| compound | symmetry | case | functional | computed smallest direct gap [eV] | experiment |
|---|---|---|---|---|---|
| beta-MgMoO4 | #12 | +4.5% uniaxial strain along [100] | r2SCANh | 5.020 | MgMoO4 (C2/m): optical gap = 4.97 eV (the energy at which the edge's Urbach tails converge, from 100 to 500 K, by optical absorption, on a single crystal) |
| As2OS2 | #12 | - | rev-vdW-DF2 | 1.277 | - |